We ran hybrid DFT (HSE06) on KBi(CO3)2 in C2/c and found that its theoretical least direct gap is 5.64 eV, its theoretical band gap with spin-orbit coupling is 4.73 eV, its density is 4.18 g/cm³ and its energy above competing phases is -26 meV/atom.
When magnesium selenate (MgSeO4) in Cmcm, no. 63 is calculated with hybrid DFT (HSE06), the theoretical least direct gap is 5.45 eV.
We ran hybrid DFT (HSE06) on β-K2SO4-type caesium tetrachlorozincate and found that its theoretical least direct gap is 6.11 eV.
We ran hybrid DFT (HSE06) on Al4Sb2O9 in Pbam, no. 55 and found that its theoretical least direct gap is 4.22 eV.
We ran DFT (r2SCAN) on YSb2O4I in P4/mmm, no. 123 and found that its theoretical least direct gap is 1.60 eV.
When Si2SBr2 in C2/m, no. 12 is calculated with hybrid DFT (HSE06), the theoretical least direct gap is 1.71 eV.
We ran r2SCAN+rVV10 on HfSnO3 in R-3 and found that its theoretical least direct gap is 3.53 eV.
We ran hybrid DFT (HSE06) on cubic potassium hexachlorotellurate(IV) in Fm-3m, no. 225 and found that its theoretical least direct gap is 3.42 eV.
We ran hybrid DFT (HSE06) on α-beryllium dichloride in Ibam, no. 72 and found that its theoretical least direct gap is 8.10 eV.
When tantalum oxide phosphate (TaO(PO4)) in Cc, no. 9 is calculated with DFT (r2SCAN), the theoretical least direct gap is 4.21 eV.
When CdSbS2Cl in Pnma is calculated with hybrid DFT (HSE06), the theoretical least direct gap is 2.45 eV, the theoretical band gap with spin-orbit coupling is 2.33 eV, the density is 4.59 g/cm³ and the energy above competing phases is 6 meV/atom.
When beta-magnesium molybdate is calculated with hybrid DFT (HSE06), the theoretical least direct gap is 5.21 eV. Experiment gives MgMoO4 (C2/m) an optical gap of 4.97 eV (the energy at which the edge's Urbach tails converge, from 100 to 500 K, by optical absorption, on a single crystal).
We ran hybrid DFT (HSE06) on the calcium tin selenide Ca3SnSe4 in P4/mmm, no. 123 and found that its theoretical least direct gap is 0.65 eV.
We ran HSE06+D3 on Rb6OSe2 in Fm-3m, no. 225 and found that its theoretical least direct gap is 2.65 eV, its density is 4.18 g/cm³ and its energy above competing phases is 25 meV/atom.
We ran hybrid DFT (HSE06) on the yttrium gold scandium oxide YAu2ScO4 in P2/m, no. 10 and found that its theoretical least direct gap is 3.01 eV.
We ran r2SCAN+rVV10 on the zinc gold chloride ZnAu2Cl4 in P4_2/nnm, no. 134 and found that its theoretical least direct gap is 2.37 eV.